Calculated properties

With PET-OMat-S (machine-learned potential), we obtain for D019 Mg3Sn (remark: without LO-TO splitting) a top optical phonon of 240 cm⁻¹.
With r2SCAN meta-GGA, we obtain for Ge2BC2 (I4/mmm) (remark: without LO-TO splitting) a top optical phonon of 1571 cm⁻¹.
With DFT (PBEsol), we obtain for a sheet of GaS (on the lattice of GaSe) (remark: without LO-TO splitting) a top optical phonon of 328 cm⁻¹.
With PET-MAD-S 1.6 (machine-learned potential), we obtain for VBGe2 (R3m) (remark: without LO-TO splitting) a top optical phonon of 482 cm⁻¹.
With DFT (PBE), we obtain for NbSiC2 (P3m1) (remark: without LO-TO splitting) a top optical phonon of 761 cm⁻¹.
Calculations on GaAlP2 (P3m1) with PET-MAD-S 1.6+D3(BJ) (machine-learned potential) (remark: without LO-TO splitting) yield a top optical phonon of 442 cm⁻¹.
With SevenNet-l3i5 (machine-learned potential), we obtain for ZnY6Ag (P-6m2) (remark: without LO-TO splitting) a top optical phonon of 150 cm⁻¹.
With DFT (PBEsol), we obtain for BaCaH4 (Pmn21) (remark: without LO-TO splitting) a top optical phonon of 1042 cm⁻¹.
Calculations on MoP (P-6m2) (P = 5 GPa) with PET-MAD-S 1.6 (machine-learned potential) (remark: without LO-TO splitting) yield a top optical phonon of 381 cm⁻¹. When MoP (P-6m2) at ambient pressure is measured, the highest zone-centre phonon is 409 cm⁻¹ (single crystal, Raman at room temperature).
Calculations on CdHgZnTe3 (P3m1) (-2.4% equibiaxial strain in (0001)) with PET-MAD-S 1.6 (machine-learned potential) (remark: without LO-TO splitting) yield a top optical phonon of 184 cm⁻¹.
Calculations on Ga3PAs2 (Imm2) (uniaxially strained by -1.5% along [001]) with PET-OMAD-S (machine-learned potential) (remark: without LO-TO splitting) yield a top optical phonon of 353 cm⁻¹.
Calculations on K2TaBiO6 (Fm-3m) with DFT (PBE) (remark: without LO-TO splitting) yield a top optical phonon of 785 cm⁻¹.